DFT results

Ti₄Mn (I4/m, no. 87)
functional: HSE06
C33: 306.1 GPa
C44: 60.02 GPa
Voigt-Reuss-Hill Poisson ratio ν_VRH: 0.311
speed of sound (longitudinal, polycrystalline): 6.475 km/s
isotropic aggregate V_S: 3.393 km/s
θ_D^el: 452.3 K

Zr5N4 (I4/m)
functional: SCAN+rVV10
density of states within about 0.2 eV of the Fermi energy: 0.457 states/eV per atom

C₄H₄N₈ (P2₁/c, no. 14), at 1 gigapascals
functional: r²SCAN+D4
remark: doubtful
hole conductivity effective mass (directional harmonic mean): 3.317 m_e

Cd₄Hg₂S₅Se (P3m1, no. 156)
functional: HSEsol
calculated minimum direct band gap: 0.730 eV

MnOsSi₂ (P2₁, no. 4), at 12 gigapascals
functional: mTASK
net spin moment: 0.75 μB/atom

In₂Ga₂PSb₃ (P3m1, no. 156), (0001)-plane biaxial strain: -1.6%
functional: PBEsol
volume per atom: 28.6 Å^3/atom

LuYO4 (Cm)
functional: HSE06
calculated minimum direct band gap: 5.939 eV
hole conductivity effective mass (directional harmonic mean): 1.835 m_e

Sn4HgS5 (R-3m)
functional: MACE-MPA-0 (machine-learned potential)
heat of formation: -0.33 eV/atom

C₆H₁₂N₂O₄ (P1̄, no. 2)
functional: r²SCAN+rVV10
calculated electronic band gap: 3.44 eV

Li₇Ni₂ (P3̄1m, no. 162)
functional: HSE06
volume per atom: 14.6 Å^3/atom

B6NP4As (P3m1)
functional: HSE06
calculated minimum direct band gap: 1.102 eV

Ba₄Zr₄O₁₁ (Amm2, no. 38)
functional: r2SCAN
volume per atom: 15.7 Å^3/atom

Ru2AgCu4 (R3m)
functional: vdW-DF-cx
density of states within about 0.2 eV of the Fermi energy: 0.857 states/eV per atom

Li2HgSiSe4 (I-42m)
functional: vdW-DF2
incompressibility: 31 GPa

Co₈Cu (I4/mmm, no. 139)
functional: PBEsol
density of states within about 0.2 eV of the Fermi energy: 1.031 states/eV per atom
near-E_F spin polarization: -68.98 %
G_Hill: 106.5 GPa
Young's modulus E in the Hill approximation: 277.1 GPa
C11: 412.8 GPa
C12: 95.54 GPa

PbSnHgSe3 (P21/m)
functional: r2SCAN
effective mass of electrons: 0.24 m_e

CoCu4Al2 (I4mm)
functional: EAM (force field)
volume per atom: 13.2 Å^3/atom

Ru2BiO6 (P-31m), +3% biaxial strain in the (0001) plane, other dimensions held
functional: PBEsol+DMFT
largest long-lived d-shell local moment in the paramagnetic state: 1.583 μ_B
largest instantaneous d-shell magnetic moment: 2.121 μ_B
ratio of the quasiparticle effective mass to the band mass: 3.333

AsSe₂ (C2, no. 5)
functional: rMS-RPBEl
calculated electronic band gap: 1.41 eV

Ca₂HfSe₄ (P2₁/m, no. 11)
functional: r2SCAN
heat of formation: -1.81 eV/atom

Hf₅TaAg₂ (P4̄m2, no. 115), [001] axis strained uniaxially by -2.4%
functional: PET-MAD-S 1.6 (machine-learned potential)
volume per atom: 19.5 Å^3/atom

PbHg₃S₂Se₂ (Fmm2, no. 42)
functional: PBEsol
volume per atom: 29.2 Å^3/atom

Sn₂Pb₂SeTe₃ (I4/mmm, no. 139)
functional: PBEsol
volume per atom: 31.2 Å^3/atom

TmCuGe (P63mc), +2.4% uniaxial strain along [11-20]
functional: PBEsol
mean transverse strain ε_trans: -1.054 %

Li₃VS₃Te (R3m, no. 160)
functional: PBEsol
frequency of the lowest Γ-point optical mode (negative values denote imaginary frequencies): 49.45 cm^-1
mean electronic dielectric constant ε_∞: 3.837
static refractive index n(0) averaged over directions: 1.959

1T'-TaTe2 (C2/m)
functional: r²SCAN+D3(BJ)
volume per atom: 26.5 Å^3/atom
measured: volume = 26.32 Å³/atom (diffraction)

WAs₂ (I4/mcm, no. 140)
functional: PBEsol
heat of formation: 0.08 eV/atom

Lu₄SbSe₃ (I4/mmm, no. 139)
functional: MACE-MPA-0 (machine-learned potential)
remark: without LO-TO splitting
highest phonon wavenumber at q = 0 (without LO–TO splitting): 192 cm^-1

KBaHgSb (P4₂/mmc, no. 131)
functional: PBEsol
volume per atom: 34.3 Å^3/atom

Sr₆In₂O (Fm3̄m, no. 225)
functional: TM
volume per atom: 33.2 Å^3/atom

TiPt₂Al₅ (I4/mmm, no. 139)
functional: EAM (force field)
remark: doubtful: it relaxed to a cell whose proportions differ from the given one's by over 8%
frequency of the lowest Γ-point optical mode (negative values denote imaginary frequencies): 84.42 cm^-1

Nb₃V₅Ni (Imm2, no. 44)
functional: r2SCAN
crystallographic density D_x: 7.491 g/cc
mean NN distance: 2.610 Å
lattice constant a: 3.153 Å
cell length b: 9.027 Å
unit-cell parameter c: 9.224 Å
mean Ni-site bond distance (CN = 14): 2.834 Å